compound  space group  theory  cell volume per atom [Å3/atom]  experiment
GaAl2Bi2  No. 82  r2SCAN  30.7  -
Ba6IrPtBi  No. 149  r²SCAN+rVV10  49.8  -
MgAs2P2  P41212  r²SCAN+rVV10  21.3  -
Ac2PbSe  No. 166  r²SCAN+rVV10  36.3  -
BiCuTeSe  No. 160  HSE06  27.8  -
LaMgAlS4  No. 74  r2SCAN  23.1  -
Sr3PbO  No. 194  r2SCAN  28.4  Sr3PbO (Pm-3m): volume = 27.32 Å³/atom (diffraction)
Be9O6N2  P63/mmc  r2SCAN  6.9  -
HgGaAlGeAs4  No. 16  r2SCAN  24.1  -
ilmenite TiSnO3  -  r²SCAN+rVV10  15.2  -
Ta7MnFe8Sb7Te  No. 216  r2SCAN  17.2  -
wurtzite BeTe  P63mc  HSEsol  21.9  -